Compound, Space group, Case, Method, Remark, Result, experiment
Cs2Al2P2S, C2/m, "(110)-oriented surface, 11.2 Å slab", r²SCAN+rVV10+SOC, -, calculated smallest direct gap 2.426 eV, -
K5CuBi2, R-3m, -, PBEsol+D3(BJ), -, volume 34 Å³/atom, -
B2 VRu, Pm-3m, "(110) surface, 8.4 Å film", HSE12s, doubtful: it includes the strain energy of another functional's geometry, surface energy 2.5 J/m2, -
RbCuCl3, C2/c, "neutral Cl interstitial, 40-atom cell, from the pure elements", r2SCAN, doubtful, defect formation energy 1.0 eV, -
ZrVSi2O7, C2, "neutral point defect Zr_{i}, 33-atom simulation cell", PBEsol+DMFT, -, largest lasting moment of a d shell in the paramagnet 2.933 μB; largest instantaneous moment of a d shell 3.003 μB, -
TiWO3, C2/m, "(100)-oriented surface, 15.6 Å slab", HSE06, -, calculated band gap 0.0 eV, -
CoPdSb2, P-3m1, "(10-10) surface, 17.1 Å film", HISS, -, work function 4.8 eV, -
Hf2ZnC, Cmcm, "(001) surface, 6.7 Å film", r2SCAN, -, surface energy 1.9 J/m2, -
Ti3Nb2Ru5, P2/m, "(110)-oriented surface, 5.6 Å slab", HSE06, -, work function 3.7 eV, -
KAgC2, P4/mmm, "point defect Cu_{Ag}, sublattice concentration 1/8", PBEsol, -, calculated widest gap near the Fermi level 2.100 eV; calculated gap between filled and empty levels 2.100 eV, -
PdNi3Se6, R3, "neutral point defect V_{Se} (site 2 of 2), 30-atom simulation cell", HSE06, -, density of states within about 0.4 eV of the Fermi level 0.414 states/eV per atom, -
Mg2HgZnS4, I-42m, -, r2SCAN, -, energy of formation -1.1 eV/atom, -
NbCrPt6, P4/mmm, "Mo substituting for Cr, 1 in 4", PBEsol, -, density of states within about 0.4 eV of the Fermi level 0.808 states/eV per atom; spin polarisation near the Fermi level 43.63 %; net spin moment of the cell 12.81 μB; largest spin moment on one atom 3.413 μB, -
Si4CGe3, P-4m2, "neutral Ge vacancy (site 1 of 2), 64-atom cell, from the pure elements", optPBE-vdW, doubtful: it includes the strain energy of another functional's geometry, defect formation energy 1.2 eV, -
HfRhCoGa, F-43m, "(110) surface, 6.5 Å film", MACE-MPA-0 (machine-learned potential), -, surface energy 1.7 J/m2, -
BaAg2SiSe2Te2, Fmm2, "(110) surface, 14.5 Å film", HISS, -, electron affinity 3.7 eV, -
Ag3Zn2Al6, R-3m, -, r2SCAN, -, density of states within about 0.4 eV of the Fermi level 0.312 states/eV per atom, -
MgZr2In, P4/mmm, "point defect Sn_{In}, sublattice concentration 1/8", HSE06, -, substitution energy -0.5 eV, -
Fe6CoPd5, Immm, -, r2SCAN, -, density of states within about 0.4 eV of the Fermi level 0.681 states/eV per atom; spin polarisation near the Fermi level -65.36 %; largest spin moment on one atom 3.274 μB, -
chalcopyrite AgAlSe2, I-42d, "point defect In_{Al}, sublattice concentration 1/10", HSE06, -, calculated widest gap near the Fermi level 2.136 eV; calculated gap between filled and empty levels 2.136 eV, undoped AgAlSe2 (I-42d): band gap = 2.55 eV
KICl2, P6_3/mmc, "(11-20)-oriented surface, 7.5 Å slab", LDA, -, surface energy 0.2 J/m2, -
Co3Ni, Pmmn, "(100)-oriented surface, 4.0 Å slab", LDA, -, net moment 1.5 μB/atom, -
B3N2P, C222, -, HSE06, -, calculated widest gap near the Fermi level 2.424 eV; calculated gap between filled and empty levels 2.424 eV, -
Mg8Au2Cu4AlGa, P2/m, -, LDA, doubtful: it includes the strain energy of another functional's geometry, energy of formation -0.2 eV/atom, -
SiSn, I-4, "Pb substituting for Si (next to 4 Si), 1 in 15", PBEsol, -, substitution energy 0.9 eV, -
HfIrPtNi, Pmmm, -, PBEsol+DMFT, -, largest lasting moment of a d shell in the paramagnet 0.221 μB; largest instantaneous moment of a d shell 1.055 μB, -
cubic BAs, F-43m, "point defect Pd_{B}, sublattice concentration 1/27", SevenNet-l3i5 (machine-learned potential), -, substitution energy 1.3 eV, -
CuNiSbS3, P212121, -, HSE06, -, energy of formation -0.4 eV/atom, -
AuSnSbTe3, P21/m, "(010) surface, 4.3 Å film", HSE06, -, ionization energy 5.2 eV, -
MgZrTiO5, Cmc21, "N substituting for O (site 5 of 5), 10% N", PBEsol, -, calculated gap between filled and empty levels 0.409 eV, -
LaScAl2, P4/mmm, -, HSE06, doubtful: it includes the strain energy of another functional's geometry, energy of formation -0.5 eV/atom, -
CrMn2Ga, P4/mmm, "(110)-oriented surface, 6.0 Å slab", r2SCAN, doubtful, mean distance to the nearest neighbour 2.617 Å; distance between the film's outermost nuclei 5.023 Å; shortest distance between two atoms 2.541 Å, -